{"compound": "Mn3ZnC", "space_group": "Pm-3m", "system": "+2.4% biaxial strain in the (110) plane, other dimensions held", "method": "PBEsol", "net magnetic moment μ [μB per atom]": 1.35, "measured": "unstrained Mn3ZnC (perovskite, Pm-3m): saturation moment per atom 0.6 μB"}
{"compound": "Rh3Co2", "space_group": "I4/mmm, #139", "method": "r²SCAN", "net magnetic moment μ [μB per atom]": 1.39}
{"compound": "MnAl4", "space_group": "Im-3m, #229", "system": "at the lattice parameters of MnGa4", "method": "MVS", "net magnetic moment μ [μB per atom]": 0.00}
{"compound": "HoCo3B2", "space_group": "P6/mmm, #191", "system": "uniaxial strain ε = +1.5% along [11-20]", "method": "PBEsol+SOC", "remark": "doubtful: the cells may be in different spin or electronic states, so their differences needn't come from the stated change", "net magnetic moment μ [μB per atom]": 0.64, "measured": "unstrained HoCo3B2 (P6/mmm): saturation moment per atom 1.627 μB (magnetization at 4.2 K up to 7 T)"}